DFT results

1. hexagonal InYO3 [No. 185]: DFT (LDA) computed max. energy gap near EF 2.101 eV, computed energy separation between the highest filled and lowest empty states 2.101 eV; vs lab value: band gap 3.8 eV (powder, diffuse reflectance edge)
2. Ga4HgP4Se [No. 8]: HISS computed max. energy gap near EF 2.195 eV, computed energy separation between the highest filled and lowest empty states 2.195 eV
3. PbMg5Ge6O18 [No. 15], two solute atoms far from each other: OFR2 computed max. energy gap near EF 2.026 eV, computed energy separation between the highest filled and lowest empty states 2.026 eV
4. AlGa6InP8 [No. 1]: DFT-HSE06 computed max. energy gap near EF 1.316 eV, computed energy separation between the highest filled and lowest empty states 1.316 eV
5. Hg4Cd2Se3Te3 [No. 8]: HSE12s computed max. energy gap near EF 0.388 eV, computed energy separation between the highest filled and lowest empty states 0.388 eV
6. Al3P2As [No. 156]: DFT-PBEsol computed max. energy gap near EF 1.218 eV, computed energy separation between the highest filled and lowest empty states 1.218 eV
7. ordered W0.25Mo0.75Se2 [No. 44]: DD-r2SCANH computed max. energy gap near EF 1.375 eV, computed energy separation between the highest filled and lowest empty states 1.375 eV
8. ordered AgCl0.75Br0.25 [No. 121]: DFT-HSE06 computed max. energy gap near EF 2.675 eV, computed energy separation between the highest filled and lowest empty states 2.675 eV